First-principles data

(0001) corundum-type indium oxide surface [R3̄c, #167], 4.9 Å slab by PBE+D3(BJ) -> theoretical band gap 1.16 eV [experimental value: bulk In2O3 (corundum type, R-3c): band gap 3.0 eV (approximate)]
Ga1 In1 Se1 Te1 [R3m, #160], two-dimensional crystal, 2 monolayers by HSE06 -> theoretical band gap 0.93 eV
Hf3 S1 Se5 [P31m, #157] by HSE06 -> theoretical band gap 1.06 eV
NaAg2SbS4 [I-42m], (100) surface, 15.2 Å film by PBE+D3(BJ) -> theoretical band gap 0.90 eV
ZrSnS4 [P2/m], sheet, 5 layers by B3LYP -> theoretical band gap 1.26 eV
HfWC [P3m1] by PBEsol -> theoretical band gap 0.00 eV
(101̄0) layered hexagonal aluminum nitride surface [P6₃/mmc, #194], 8.6 Å slab by HSE06@PBE -> theoretical band gap 2.88 eV [experimental value: bulk AlN (2H, P63mc): band gap 6.2 eV (300 K)]
Sb4 Se1 Te5 [C2/m, #12], two-dimensional crystal, 2 monolayers by HSE06@PBE -> theoretical band gap 0.65 eV
GaAlB2N4 [P3m1], (11-20) surface, 7.2 Å film by optB88-vdW -> theoretical band gap 2.07 eV
r-boron nitride [R3m, #160], two-dimensional crystal, 3 monolayers by LDA -> theoretical band gap 4.06 eV [experimental value: BN (R3m): optical gap 6.15 eV (film, 1 layer, 4 K, deep-UV reflectance contrast)]
BaSrHf2O6 [P4/mmm] by LDA -> theoretical band gap 3.61 eV
SnSi2CGe2 [Cm], (010) surface, 7.4 Å film by PBE -> theoretical band gap 0.27 eV
CdZnSe2 [P3m1] by HSE06@PBE -> theoretical band gap 1.64 eV [experimental value: CdZnSe2 (alloy, F-43m): band gap 2.1 eV (experimental value quoted from Adachi's 2009 compilation)]
Cr1 Ge2 Si2 W1 [Amm2, #38] by PBE -> theoretical band gap 0.00 eV
S2 Se2 Sn1 V1, two-dimensional crystal by LDA -> theoretical band gap 0.00 eV
HfZr2Se6 [R-3], sheet, 4 layers by HSE06@PBE -> theoretical band gap 1.26 eV
Bi1 Sb1 Se1 Te2 [R3m, #160] by r2SCAN -> theoretical band gap 0.17 eV
disilicon dinitride oxide [Imm2, #44] by B3LYP -> theoretical band gap 6.53 eV
TaNbAsP [Imm2], (100) surface, 5.0 Å film by PBE -> theoretical band gap 0.00 eV
Ta2Nb2Mo2C3 [C2/m], (001) surface, 7.0 Å film by PBE -> theoretical band gap 0.00 eV
Pt1 S1 Se1, two-dimensional crystal by HSE06@PBE (remark: doubtful: the k-points may have missed a band edge, or a crossing of bands) -> theoretical band gap 2.27 eV
Al2 As1 Sb1 [Cm, #8] by HSE06@PBE -> theoretical band gap 1.00 eV
CsCl-type potassium chloride by GW (G0W0@PBE) -> theoretical band gap 7.80 eV [experimental value: KCl (NaCl structure, Fm-3m): band gap 8.48 eV]
zinc metastannate [C2/m, #12] by PBE -> theoretical band gap 1.27 eV [experimental value: ZnSnO3 (R-3): band gap 3.7 eV (powder, optical absorption)]